First-principles data

formula & space group & case & theory & remark & result & observed \\
\hline
nitrogen & P2$_{1}$ & at 4 GPa & HSE06+D3 & - & calculated smallest direct gap 8.829 eV & N2 (Pa-3): optical gap 8.5 eV (film, 6 K, VUV absorption) \\
CrTa$_{11}$ & Cmmm & - & N12 & - & volume 17 Å³/atom & - \\
Hg$_{2}$BaP$_{2}$ & P-3m1 & - & PBEsol & without LO-TO splitting & top optical phonon 225 cm-1 & - \\
cubic SrSnO3 & Pm-3m & - & LDA (VWN) & doubtful & hole mass (harmonic mean over directions) 0.983 m_e & - \\
chalcopyrite AGSe & - & [001]–[110] shear strain: +2.25% & r2SCAN & - & median energy of the optical transitions 4.833 eV; energy relative to the unstrained cell 0.843 meV/atom; shear stress 0.476 GPa & - \\
InCu$_{2}$RhSc$_{4}$ & R-3m & [0001]–[1-100] shear strain: +4.5% & PBEsol & - & density of states within about 0.2 eV of the Fermi level 0.666 states/eV per atom; energy relative to the unstrained cell 4.123 meV/atom; shear stress 1.669 GPa & - \\
Cu2FeSiS4 & Pmn21 & spins 90° spiral & HSE06 & doubtful & energy relative to the parallel start -10.17 meV per Fe atom & - \\
Al$_{2}$Cr$_{3}$TaC$_{2}$ & P3m1 & - & r2SCAN & - & energy of formation -0.2 eV/atom & - \\
TiRh7 & Fm-3m & -2% biaxial strain in the (110) plane & SevenNet-l3i5 (machine-learned potential) & - & energy relative to the unstrained cell 15.36 meV/atom; mean in-plane stress, positive in tension -8.689 GPa & - \\
Ga$_{5}$In$_{2}$P$_{6}$Sb & R3m & (0001) plane strained biaxially by +2.25%, remaining dimensions unchanged & GW (G₀W₀@r2SCAN) & - & calculated band gap 0.7 eV & - \\
Ga2SSe2 & Cc & - & optB88-vdW & - & energy of formation -0.7 eV/atom & - \\
InRbP & C2/m & - & r2SCAN & - & lattice constant a 11.38 Å; lattice constant b 4.198 Å; lattice constant c 8.493 Å; density 4.390 g/cm³; mean distance to the nearest neighbour 2.873 Å; β of the conventional cell 120.4 ° & - \\
silver indium selenide & P4$_{2}$/m & -0.5% [100] uniaxial strain & HSE06 & - & volume 38 Å³/atom & unstrained AgInSe2 (I-42d): volume 27.27 Å³/atom (diffraction) \\
Ga$_{2}$Pt$_{4}$FeMn & P4/mmm & - & MACE-MPA-0 (machine-learned potential) & - & bulk modulus 184 GPa & - \\
ordered Ti$_{0.75}$Zr$_{0.25}$S$_{0.75}$Se$_{1.25}$ & Cm & at 8 GPa & OFR2 & doubtful: the average over energy may be far from the value at the Fermi level itself, and can even change the other way & density of states within about 0.4 eV of the Fermi level 0.271 states/eV per atom & - \\
Sc4Si5Ge3 & Cm & - & optB88-vdW & - & density of states within about 0.4 eV of the Fermi level 0.421 states/eV per atom & - \\